First-principles data

SevenNet-l3i5 (machine-learned potential) gives Heusler Au<sub>2</sub>InZr in Fm-3m an average volume per atom of 20 Å³/atom. In the lab, Au2InZr (Fm-3m) shows a volume of 19.05 Å³/atom (diffraction).
DFT (LDA) gives B20 chromium monosilicide an average volume per atom of 12 Å³/atom. Experiment gives it a volume of 12.33 Å³/atom (diffraction).
SCAN0 gives orthorhombic GaIn<sub>3</sub>P<sub>3</sub>Sb in Pmm2 a theoretical E<sub>g</sub>^dir of 1.460 eV.
DFT (r2SCAN) gives orthorhombic AuTa<sub>2</sub> in Fmmm a density of states N(E) averaged over approximately E<sub>F</sub> ± 0.4 eV of 0.621 states/eV per atom.
RPA@r²SCAN predicts that cubic FeGaGe in F-43m has an E<sub>f</sub> of 0.1 eV per atom.
DFT (r2SCAN) predicts that trigonal C<sub>2</sub>NaPtRb in P3m1 has a m<sub>e</sub>* of 0.23 m₀.
DFT (LDA) predicts that monoclinic As<sub>2</sub>B<sub>3</sub>InSb<sub>2</sub> in C2 has an average volume per atom of 18 Å³/atom.
DFT-PBEsol gives cubic AlB<sub>3</sub>N<sub>4</sub> in P-43m a density of 3.439 g cm⁻³, an avg. NN distance r<sub>NN</sub> of 1.637 Å, an a of 3.820 Å and an average distance from the Al site to its 4 nearest neighbors of 1.778 Å.
DFT-PBEsol predicts that La3SnO in Imm2 has a lowest zone-centre optic mode frequency (negative when imaginary) of 44.23 cm^-1, an EPC constant λ of 0.780 and an electronic MFP λ<sub>e</sub> (T = 300 K) of 1.909 nm.
DFT-PBEsol predicts that K2NaRhF6 in Fm-3m has a m<sub>e</sub>* of 1.82 m₀.
hybrid DFT (HSE06) gives tetragonal GaVZn<sub>2</sub> in P4/mmm an average volume per atom of 14 Å³/atom.
DFT (r2SCAN) gives rhombohedral NiPt in R-3m (+0.75% biaxial strain in the (10-10) plane) a net magnetic moment μ of 0.6 μB/atom. Experimentally, unstrained NiPt (disordered, Fm-3m) has a saturation moment per atom of 0.25 μB (disordered, vibrating sample magnetometer).
DFT-PBEsol gives monoclinic C<sub>2</sub>Mo<sub>2</sub>NbTi in Pm a resistivity ρ at 300 K of 25 micro-ohm cm.
vdW-DF3-opt2 gives rhombohedral Ag<sub>2</sub>Cl<sub>6</sub>CsRh in R-3 (remark: doubtful) a harmonic mean of the directional hole effective masses of 2.248 m₀.
SCAN predicts that Ge3Sn4 in R3m has a density of states N(E) averaged over approximately E<sub>F</sub> ± 0.4 eV of 0.099 states/eV per atom.
hybrid DFT (HSE06) predicts that hexagonal C<sub>2</sub>GaV<sub>3</sub> in P6<sub>3</sub>/mmc has a density of states N(E) averaged over approximately E<sub>F</sub> ± 0.4 eV of 0.365 states/eV per atom.